First-principles data

* Ag3Cu3Ga2 [Pmmm]: r2SCAN meta-GGA a-axis lattice constant 3.801 angstrom, unit cell dimension b 3.967 angstrom, unit-cell parameter c 7.730 angstrom, ρ 9.313 g cm⁻³, mean nearest-neighbour distance 2.675 angstrom
* Mn2Rh3Sb [P-3m1], -1.5% biaxial strain in the (0001) plane: DFT (PBEsol) a-axis lattice constant 4.276 angstrom, unit-cell parameter c 5.429 angstrom, ρ 10.44 g cm⁻³, mean nearest-neighbour distance 2.620 angstrom, d_min(Mn–first shell) 2.612 angstrom, d_max from Mn to its first coordination shell 3.092 angstrom
* Cr4Mo3 [C2/m], biaxially strained by +2.25% in the (001) plane: r2SCAN meta-GGA a-axis lattice constant 9.149 angstrom, unit cell dimension b 4.302 angstrom, unit-cell parameter c 4.870 angstrom, ρ 8.629 g cm⁻³, mean nearest-neighbour distance 2.548 angstrom, d_min(Mo–first shell) 2.586 angstrom
* Mn3N2 (trimanganese dinitride) [I4/mmm], uniaxial strain ε = +3% along [001]: DFT (PBEsol) (remark: not the ground state) a-axis lattice constant 2.773 angstrom, unit-cell parameter c 12.22 angstrom, ρ 6.817 g cm⁻³, mean nearest-neighbour distance 1.931 angstrom, d_min(Mn–first shell) 1.895 angstrom, d_max from Mn to its first coordination shell 2.014 angstrom; vs lab value: unstrained Mn3N2 (tetragonal, I4/mmm): a = 2.974, c = 12.126 Å
* Ag3P11 [Cm]: r2SCAN meta-GGA a-axis lattice constant 13.03 angstrom, unit cell dimension b 7.574 angstrom, unit-cell parameter c 6.625 angstrom, ρ 3.857 g cm⁻³, mean nearest-neighbour distance 2.252 angstrom, angle β between the conventional lattice vectors a and c 118.9 °; vs lab value: density 3.88 g/cm³ (monoclinic, X-ray density, X-ray diffraction)
* CaInSn [P63/mmc]: r2SCAN meta-GGA a-axis lattice constant 5.171 angstrom, unit-cell parameter c 6.983 angstrom, ρ 5.619 g cm⁻³, mean nearest-neighbour distance 3.143 angstrom, d_min(Sn–first shell) 2.986 angstrom, d_max from Sn to its first coordination shell 3.491 angstrom
* SrPb5Te6 [C2/m], biaxially strained by +1.5% in the (001) plane: HSE06 hybrid DFT a-axis lattice constant 8.147 angstrom, unit cell dimension b 14.11 angstrom, unit-cell parameter c 7.926 angstrom, ρ 7.329 g cm⁻³, mean nearest-neighbour distance 3.265 angstrom, d_min(Sr–first shell) 3.326 angstrom
* Ti3CoPt2Si3 [P3m1], biaxially strained by +1% in the (0001) plane: r2SCAN meta-GGA a-axis lattice constant 4.037 angstrom, unit-cell parameter c 10.49 angstrom, ρ 7.591 g cm⁻³, mean nearest-neighbour distance 2.470 angstrom, d_min(Co–first shell) 2.411 angstrom, d_max from Co to its first coordination shell 2.691 angstrom
* FePt2Pd6 [C2/m]: DFT (PBEsol) a-axis lattice constant 8.623 angstrom, unit cell dimension b 3.864 angstrom, unit-cell parameter c 8.177 angstrom, ρ 13.90 g cm⁻³, mean nearest-neighbour distance 2.682 angstrom, angle β between the conventional lattice vectors a and c 108.0 °
* La3Cu2Ge4 [C2/m], uniaxial strain ε = +2.4% along [100]: r2SCAN meta-GGA a-axis lattice constant 11.63 angstrom, unit cell dimension b 4.223 angstrom, unit-cell parameter c 8.442 angstrom, ρ 6.770 g cm⁻³, mean nearest-neighbour distance 2.657 angstrom, d_min(La–first shell) 3.208 angstrom
* GeC (germanium carbide) [P21/m], 2.5 GPa: r2SCAN meta-GGA a-axis lattice constant 4.485 angstrom, unit cell dimension b 3.037 angstrom, unit-cell parameter c 6.960 angstrom, ρ 5.936 g cm⁻³, mean nearest-neighbour distance 1.770 angstrom, mean distance between the Ge site and its first-shell neighbors 2.013 angstrom
* LaScAl2O6 [P4/mmm]: r2SCAN meta-GGA a-axis lattice constant 5.242 angstrom, unit-cell parameter c 3.685 angstrom, ρ 5.473 g cm⁻³, mean nearest-neighbour distance 1.998 angstrom, d_min(Sc–first shell) 2.575 angstrom, d_max from Sc to its first coordination shell 2.621 angstrom
* La3Ni2O6 (La-326) [I4/mmm], biaxially strained by +2.4% in the (001) plane: r2SCAN meta-GGA a-axis lattice constant 4.026 angstrom, unit-cell parameter c 19.20 angstrom, ρ 6.722 g cm⁻³, mean nearest-neighbour distance 2.195 angstrom, d_min(La–first shell) 2.374 angstrom, d_max from La to its first coordination shell 2.571 angstrom; vs lab value: unstrained La3Ni2O6 (I4/mmm): a = 3.969, c = 19.315 Å (298 K, diffraction)
* borazine (BNH2), 2 GPa: r2SCAN+D3(BJ) a-axis lattice constant 5.076 angstrom, unit-cell parameter c 14.95 angstrom, ρ 1.389 g cm⁻³, mean nearest-neighbour distance 1.098 angstrom, d_min(H–first shell) 1.008 angstrom, d_max from H to its first coordination shell 1.192 angstrom; vs lab value: BNH2 (tetragonal, P41212) at ambient pressure: a = 5.428, c = 16.279 Å (115 K), density 1.115 g/cm³ (115 K, calculated from lattice parameters)
* PtCuPTe2 [Cmc21], biaxially strained by +1% in the (100) plane: r2SCAN meta-GGA a-axis lattice constant 3.952 angstrom, unit cell dimension b 17.51 angstrom, unit-cell parameter c 6.314 angstrom, ρ 8.281 g cm⁻³, mean nearest-neighbour distance 2.493 angstrom, d_min(Te–first shell) 2.502 angstrom
* Sr2IrPtGa4 [Amm2]: r2SCAN meta-GGA a-axis lattice constant 7.383 angstrom, unit cell dimension b 4.159 angstrom, unit-cell parameter c 11.26 angstrom, ρ 8.080 g cm⁻³, mean nearest-neighbour distance 2.690 angstrom, d_min(Ir–first shell) 2.556 angstrom
* C13H10N4Te5 [C2], biaxially strained by -0.75% in the (010) plane: HSE06+D3 a-axis lattice constant 19.32 angstrom, unit cell dimension b 6.821 angstrom, unit-cell parameter c 7.859 angstrom, ρ 2.959 g cm⁻³, mean nearest-neighbour distance 1.294 angstrom, d_min(C–first shell) 1.081 angstrom
* CoPd5Si3 [I-4m2]: r2SCAN meta-GGA a-axis lattice constant 3.966 angstrom, unit-cell parameter c 16.80 angstrom, ρ 8.491 g cm⁻³, mean nearest-neighbour distance 2.404 angstrom
* HfPt2S2Se4 [P3m1], at 1.5 GPa: HSE06+D3 a-axis lattice constant 3.652 angstrom, unit-cell parameter c 16.18 angstrom, ρ 8.428 g cm⁻³, mean nearest-neighbour distance 2.491 angstrom, d_min(S–first shell) 2.409 angstrom, d_max from S to its first coordination shell 2.520 angstrom
* CoPd4Ni2Cu [P4mm]: DFT (PBEsol) a-axis lattice constant 2.671 angstrom, unit-cell parameter c 14.28 angstrom, ρ 10.84 g cm⁻³, mean nearest-neighbour distance 2.589 angstrom
* SrHfO3 [Cmcm], -2% uniaxial strain along [100]: HSE06 hybrid DFT a-axis lattice constant 5.804 angstrom, unit cell dimension b 12.45 angstrom, unit-cell parameter c 5.716 angstrom, ρ 5.051 g cm⁻³, mean nearest-neighbour distance 2.036 angstrom, d_min(O–first shell) 1.859 angstrom; vs lab value: unstrained SrHfO3 (orthorhombic perovskite, Pnma): density 7.6 g/cm³
* Na5TlFeO4 [Cc]: PBE+U a-axis lattice constant 7.953 angstrom, unit cell dimension b 14.06 angstrom, unit-cell parameter c 6.062 angstrom, angle β between the conventional lattice vectors a and c 93.60 °
* Ta2NbVO10 [Cm]: DFT (PBEsol) a-axis lattice constant 7.622 angstrom, unit cell dimension b 7.533 angstrom, unit-cell parameter c 6.788 angstrom, ρ 5.979 g cm⁻³, mean nearest-neighbour distance 1.859 angstrom, angle β between the conventional lattice vectors a and c 108.4 °
* W3MoSi2 [Fmm2], uniaxial strain ε = +2% along [100]: r2SCAN meta-GGA a-axis lattice constant 5.001 angstrom, unit cell dimension b 8.360 angstrom, unit-cell parameter c 8.366 angstrom, ρ 13.36 g cm⁻³, mean nearest-neighbour distance 2.532 angstrom, d_min(W–first shell) 2.548 angstrom